Compound  Symmetry  Case  observed  Method  Remark  Result
Pt6CrNb  No. 123  -  -  SevenNet-l3i5 (machine-learned potential)  without LO-TO splitting  highest-frequency Γ mode without LO–TO splitting 177 cm^-1
CdCoO2  P4/mmm  -  -  vdW-DF2  -  bulk modulus B0 121 GPa
Cu7Ag2  No. 71  -  -  r²SCAN  without LO-TO splitting  highest-frequency Γ mode without LO–TO splitting 251 cm^-1
AuAgCs6S2  No. 187  -  -  PBEsol  -  calculated minimum direct energy gap 1.761 eV
In2BiLaO6  No. 31  under biaxial strain of -1% in the (010) plane  -  PBEsol  -  cell volume per atom 13.7 Å3/atom
Zn4HgS2Te3  Cm  -  -  HSE06  -  calculated minimum direct energy gap 1.528 eV
Mg2Pb3S3Se2  R-3m  -  -  AM05  -  direction-averaged hole mass mh (harmonic mean) 0.239 mₑ
AlGa2P3  No. 8  Cm-ordered, unlike-pair fraction 50%  -  PBE0@PBE  -  calculated Eg 2.91 eV
RhZrHf4  No. 123  uniaxial [001] strain of -1%  -  LDA  -  reflectance (589 nm) 56.43 %; n at 589 nm 3.225; optical extinction coefficient at a wavelength of 589 nm 3.429; n at 193 nm 1.199; optical extinction coefficient at a wavelength of 193 nm 2.303
V2NbSi  No. 40  -  -  PET-MAD-S 1.6 (machine-learned potential)  -  cell volume per atom 14.0 Å3/atom
PbCd3S2Te2  No. 160  fixed Cd3HgS2Te2 cell  -  r²SCAN  -  average distance from each atom to its closest neighbor 2.648 Å; average distance from the Pb site to its 4 nearest neighbors 2.981 Å
CrSbF6  No. 148  -  -  HSE06  doubtful: it relaxed to a cell whose proportions differ from the given one's by over 8%  calculated Eg 4.29 eV
InNi6Sb  No. 123  -  -  PBEsol  -  lowest zone-center optical phonon frequency (negative if imaginary) 113.6 cm^-1
Ga4AgPd3Ca2  No. 115  under biaxial strain of -1% in the (001) plane  -  PBEsol  -  cell volume per atom 18.6 Å3/atom
Cd4Al2Sr3  No. 12  -  -  r²SCAN  -  E_form -0.32 eV/atom
InHgAsSe  No. 160  -  -  r²SCAN  -  unit-cell edge length a 4.339 Å; c lattice constant 21.39 Å; density 6.703 g cm⁻³; average distance from each atom to its closest neighbor 2.608 Å
Ba4TeSI2  No. 74  -  -  MACE-MPA-0 (machine-learned potential)  -  transverse acoustic velocity vT in polycrystalline form 1.634 km s⁻¹; θD from the mean sound velocity 157.4 K
ScSrBa2O6  No. 225  -  -  PET-OMat-S (machine-learned potential)  -  cell volume per atom 17.6 Å3/atom
NiNb7  No. 166  uniaxial [11-20] strain of +0.5%  -  GFN1-xTB (tight binding)  -  cell volume per atom 18.7 Å3/atom
TaSnO3  No. 5  -  TaSnO3 (Pm-3m): volume 11.68 Å³/atom (diffraction)  PBEsol  -  cell volume per atom 16.7 Å3/atom
FeMn  No. 65  -  -  PBEsol  doubtful  maximum first-shell bond length around manganese 2.475 Å
Al4N2AsSb  No. 115  -  -  PBEsol  -  E_form -0.48 eV/atom
AgCr3O8  No. 12  -  -  PBEsol  -  E_form -1.65 eV/atom
beta-tin selenide  -  -  SnSe (phase not stated): band gap 0.9 eV (indirect, bulk)  HSE06@PBE  -  calculated Eg 0.48 eV